GGA-PBE predicts that Au7Ag3Sn2Bi3 [P3m1] (4.5 GPa) has a volume of 22.5 Å³ per atom.
PET-OMat-S (machine-learned potential) gives FeMn2 [P-3m1] (remark: without LO-TO splitting) a highest zone-center phonon of 222 cm⁻¹.
GGA-PBEsol predicts that Ba2ZrPbO6 [Fm-3m] (biaxially strained by -0.75% in the (111) plane) has an energy relative to the unstrained cell of 1.546 meV/atom and a mean in-plane stress, positive in tension of -1.952 GPa.
rigid-ion Morse (force field) gives ilmenite-type manganese metagermanate [R-3] (ε_[0001] = -3.6%, uniaxial) an energy relative to the unstrained cell of 10.28 meV/atom and a uniaxial stress, positive in tension of -8.713 GPa.
DFT-LDA gives scheelite-type NaO4I [I41/a] (-1.5% biaxial strain in the (001) plane) (remark: doubtful) a hole mass (harmonic mean over directions) of 7.457 m_e.
Experiment gives SiC (24-layer polytype, R3m) a volume of 10.37 Å³/atom (diffraction). r²SCAN predicts that SiC (silicon carbide) [P-6m2] has a volume of 9.0 Å³ per atom.
HSE06@PBE gives Cs3AuTe [P6_3/mmc] a calculated smallest direct gap of 2.705 eV.
GGA-PBEsol gives beta-lead fluoride (biaxially strained by -1.2% in the (001) plane) an electron effective mass of 0.69 electron masses.